AsSbZr in No. 129 was studied in r2SCAN+rVV10, where its E_form equals -0.81 eV atom⁻¹.
titanium nickel germanide (Ti2NiGe2) in No. 115 was studied in r²SCAN, where its net magnetic moment μ equals 0.00 Bohr magnetons per atom.
S6Sb2Si in No. 163 was studied in r2SCAN+rVV10, where its net magnetic moment μ equals 0.00 Bohr magnetons per atom.
Within r2SCAN+U, KFe2Ge4O11(OH) in C2/m is found to have a theoretical electronic band gap of 2.59 eV.
Within r2SCAN+U, manganese aluminum vanadium oxide (Mn6AlVO16) in No. 69 is found to have an incompressibility of 246 GPa.
Within r²SCAN, ScAgSn intermetallic in No. 216 is found to have an E_form of -0.48 eV atom⁻¹.
Within r²SCAN, manganese platinum silicide (Mn3PtSi4) in No. 146 is found to have a mean atomic volume of 12.5 Å³ per atom.
In experiments on Ag5Fe3F14 (phase not stated), the saturation moment per atom is 0.226 μB (powder, extrapolated to 0 K). silver iron fluoride (Ag5Fe3F14) in No. 166 was studied in HSE06 (remark: the magnetic order is undecided), where its largest site-resolved magnetic moment equals 4.07 Bohr magnetons, its magnetization equals 0.00 T and its energy of the lowest non-ferromagnetic order relative to the ferromagnetic state equals -50 meV per magnetic atom.
Within r2SCAN+rVV10, BeGe2P2 in P222 is found to have a density ρ of 3.91 g/cm³, an energy above the lowest-energy combination of other phases of 29 meV/atom and an E_coh of 4.06 eV atom⁻¹.
Cs7(CN)Br6 in R3 was studied in HSE06, where its HSE06 differential Raman cross section per unit volume of the most intense peak above 50 cm⁻¹ equals 14.6 10⁻⁹ per cm and steradian, its HSE06 Raman efficiency summed over all non-longitudinal modes above 50 cm⁻¹ equals 68.8 10⁻⁹ per cm and steradian, its integrated intensity of the strongest Raman mode normalized to the total spectral area, calculated with HSE06 equals 21 % and its maximum phonon frequency ω_max at Γ (HSE06, no NAC) equals 2170 cm-1.
Within r²SCAN, scandium zirconium tantalum nitride (Sc2ZrTaN5) in No. 12 (treated as non-magnetic) is found to have a density ρ of 6.39 g/cm³ and an E_coh of 6.83 eV atom⁻¹.
Within r²SCAN, sodium calcium antimonide (NaCaSb) in No. 189 is found to have a net magnetic moment μ of 0.00 Bohr magnetons per atom.
The (120) surface of cadmium tin arsenide (CdSnAs2) in No. 33 was studied in r2SCAN+rVV10, where its ionization potential equals 5.04 eV.
Within r²SCAN, the (001) surface of cesium silver iodide (CsAgI2) in No. 63 is found to have a surface energy of 0.11 J/m2.
Within r²SCAN, GeMo2N4 in Aea2 is found to have a largest site-resolved magnetic moment of 0.89 Bohr magnetons, a magnetization of 0.00 T and an energy of the lowest non-ferromagnetic order relative to the ferromagnetic state of -82.3 meV per magnetic atom.
Measurements on AgGaSe2 (I-42d) find a volume of 24.42 Å³/atom (diffraction). Within r²SCAN, chalcopyrite AgGaSe2 in No. 122 is found to have a mean atomic volume of 24.9 Å³ per atom.
lanthanum aluminum chromium nitride (La2AlCr2N5) in No. 63 was studied in r²SCAN, where its net magnetic moment μ equals 0.60 Bohr magnetons per atom.
IrV2O6 in P42/mnm was studied in r²SCAN, where its largest site-resolved magnetic moment equals 0.61 Bohr magnetons, its magnetization equals 0.13 T, its Fermi-level spin polarization magnitude equals 100 % and its energy of the lowest non-ferromagnetic order relative to the ferromagnetic state equals 9 meV per magnetic atom.
ice VIII (H2O) was studied in r2SCAN0, where its net magnetic moment μ equals 0.00 Bohr magnetons per atom.
Within r²SCAN, GaSi3 in P-3 is found to have a net magnetic moment μ of 0.00 Bohr magnetons per atom.
Within r²SCAN, LaHfFe2 intermetallic in No. 10 is found to have a largest site-resolved magnetic moment of 2.59 Bohr magnetons, a magnetization of 0.54 T, a Fermi-level spin polarization magnitude of 18 % and an energy of the lowest non-ferromagnetic order relative to the ferromagnetic state of 16 meV per magnetic atom.
Within r²SCAN, an Al2Co2Mn2Sn2Sr(001) slab in No. 99 is found to have a surface energy of 0.75 J/m2.
Within r²SCAN, the (102) surface of lithium cadmium indium telluride (LiCd2InTe4) in No. 82 is found to have a surface energy of 0.31 J/m2.
Sc3Co2Pd4Sn3 intermetallic in No. 139 was studied in LDA, where its E_form equals -0.77 eV atom⁻¹.